compound; space group; system; functional; volume per atom [Å3/atom]; experiment
tausonite (SrTiO₃); -; +0.75% isotropic strain within the (001) plane; rigid-ion Morse (force field); 12.2; unstrained SrTiO3 (Pm-3m): volume 11.85 Å³/atom (diffraction)
ZrGe₃O₈; P-4m2, #115; -; PBE; 11.8; -
BN; P-6m2, #187; -; GFN1-xTB (tight binding); 9.3; BN (F-43m): volume 5.91 Å³/atom (diffraction)
MnCoNi₂; Pmmm, #47; uniaxial [010] strain of -0.75%; MEAM (force field); 11.3; -